Simulation summary

Q: What does PBEsol give for Li4Zn3 [P6/mmm]?
A: The density of states N(E) averaged over approximately EF ± 0.2 eV is 0.340 states/eV per atom and the structural energy difference relative to the I4/mmm form is -42.34 meV atom⁻¹.

Q: What does MACE-MPA-0 (machine-learned potential) give for SnSiO4 [Cmmm]?
A: The ΔHf is -2.18 eV/atom.

Task: estimate the HSE06 result for Lu2C2N4O [C2/c] (-1.5% biaxial strain in the (001) plane, other dimensions held).
Answer: calculated minimum direct band gap 5.133 eV, strain energy 5.205 meV atom⁻¹ and mean in-plane stress σ∥ (positive = tensile) -4.576 GPa

Task: estimate the PBEsol result for VCr7 [I4/mmm] (at 4 GPa).
Answer: calculated energy band gap 0.00 eV

Q: What does PBEsol give for PbHSeBr [P63mc]?
A: The elastic constant C33 is 22.43 GPa, the elastic constant C44 is 5.78 GPa and the Hill-averaged Poisson ratio is 0.389.

Task: estimate the PET-OMat-S (machine-learned potential) result for In3Ga5N7Sb [Pm] (remark: without LO-TO splitting).
Answer: ω_max(Γ) 726 cm⁻¹

Task: estimate the HSE06 result for Mg5Zr3 [I4/mmm].
Answer: calculated energy band gap 0.00 eV

Task: estimate the LDA (VWN) result for Ta3Ni [Pm-3n] (on the lattice of Ta3Ru).
Answer: net spin moment 0.00 μB per atom

Q: What does N12 give for Hf3Zr3N2 [R32]?
A: The average volume per atom is 17.2 Å³/atom.

Q: What does HSE06 give for PbSiO4 [F-43m]?
A: The average volume per atom is 23.8 Å³/atom.

Q: What does MACE-MPA-0 (machine-learned potential) give for LaAu [P63/mmc]?
A: The ΔHf is -0.72 eV/atom.

Task: estimate the PBEsol result for Ru2Co2Al7 [C2/m].
Answer: density of states N(E) averaged over approximately EF ± 0.4 eV 0.564 states/eV per atom

Task: estimate the PBEsol result for B4 magnesium selenide.
Answer: minimum optical phonon frequency ω_min at the Γ point (imaginary modes negative) 53.79 cm⁻¹, one-third of the trace of the high-frequency dielectric tensor 4.725, long-wavelength index of refraction (isotropic average) 2.174 and ne − no 0.031
Experiment gives MgSe (phase not stated) a refractive index of 2.42 (at 589 nm). Experiment gives MgSe (rock-salt, Fm-3m) an electronic permittivity of 5.95.

Task: estimate the HSE06 result for Ca2Cu2Zn [Immm] (on the lattice of Ca2Ru2Zn).
Answer: calculated energy band gap 0.00 eV

Q: What does HSE06 give for NpGa3 [P4/mmm] (remark: not the ground state)?
A: The density of states N(E) averaged over approximately EF ± 0.4 eV is 0.623 states/eV per atom and the maximum local spin moment is 3.341 μB.
Experiment gives NpGa3 (Pm-3m) an ordered moment of 1.5 μB (for Np, Mössbauer spectroscopy).

Q: What does r2SCANh give for ZnInAlSeTe3 [P1]?
A: The calculated minimum direct band gap is 2.114 eV.

Q: What does rev-vdW-DF2 give for LaAgIn5 [P4/mmm] (remark: doubtful: it includes the strain energy of another functional's geometry)?
A: The ΔHf is -0.29 eV/atom.

Task: estimate the PBE+U result for K2V6O13 [C2/m].
Answer: ΔHf -2.46 eV/atom

Q: What does HSE06 give for PtZrSe3Te [Pm] (+1.5% uniaxial strain along [001], other dimensions held) (remark: doubtful)?
A: The calculated minimum direct band gap is 0.362 eV.

Task: estimate the r2SCAN+D3(BJ) result for C10H6F6N2O2 [P-1] (at 6 GPa).
Answer: unit cell dimension a 4.926 Å, b 4.579 Å, unit-cell edge length c 9.308 Å, crystallographic density Dx 2.377 g/cm³, mean NN distance 1.192 Å and minimum first-shell coordination distance d_min of C 1.071 Å
Experiment gives C10H6F6N2O2 (P-1) a = 5.09, b = 5.416, c = 10.141 Å (single crystal, 294 K, single-crystal diffraction, on the paper's own axes).

Task: estimate the PBEsol+DMFT result for Co2PtAl3 [Cmmm].
Answer: calculated energy band gap 0.00 eV

Q: What does PET-OMat-S (machine-learned potential) give for Pd2AgSn [P4/mmm] (on the lattice of Pd2CuSn)?
A: The modulus of rigidity (Hill average) is 56.80 GPa, the VRH-averaged elastic modulus E is 154.9 GPa, the elastic constant C11 is 235.6 GPa, the elastic constant C12 is 154.7 GPa, the elastic constant C13 is 171.5 GPa and the elastic constant C33 is 236.7 GPa.

Task: estimate the vdW-DF-cx result for C46H26Br6N8O12 [P-1] (at 3 GPa).
Answer: calculated energy band gap 1.19 eV

Task: estimate the HSE06 result for MgCd3Te4 [P-4m2].
Answer: unit cell dimension a 4.628 Å, unit-cell edge length c 13.06 Å, crystallographic density Dx 5.176 g/cm³ and mean NN distance 2.826 Å

Q: What does PET-OMAD-S (machine-learned potential) give for Ti5In3 [Cmmm]?
A: The incompressibility is 102 GPa.

Q: What does HSE03 give for Sr10N4SeS3 [P1] (-3% biaxial strain in the (010) plane)?
A: The electron band mass is 0.31 mₑ.

Q: What does PBEsol give for MgIn2HfO6 [R-3]?
A: The calculated minimum direct band gap is 2.616 eV.

Task: estimate the rVV10 result for 2H-niobium disulfide.
Answer: density of states N(E) averaged over approximately EF ± 0.2 eV 0.961 states/eV per atom, modulus of rigidity (Hill average) 20.47 GPa, VRH-averaged elastic modulus E 54.23 GPa, structural energy difference relative to the R3m form 2.83 meV atom⁻¹ and Hill-averaged Poisson ratio 0.325

Task: estimate the HSE06 result for GaInCr2O8 [P-3m1].
Answer: calculated minimum direct band gap 2.143 eV and directional harmonic mean hole mass ⟨1/mh*⟩⁻¹ 1.582 mₑ

Task: estimate the EAM (force field) result for PdNi3 [I4/mmm].
Answer: average volume per atom 12.0 Å³/atom

Task: estimate the r²SCAN result for MgBi2O6 [Cmmm].
Answer: energy difference ΔE with respect to the P42/mnm ordered configuration 55.53 meV atom⁻¹

Task: estimate the HISS result for LaIr2Zn2 [I4/mmm] (+5.4% shear strain between [100] and [001]).
Answer: density of states N(E) averaged over approximately EF ± 0.2 eV 0.285 states/eV per atom, strain energy 4.377 meV atom⁻¹ and shearing stress 1.310 GPa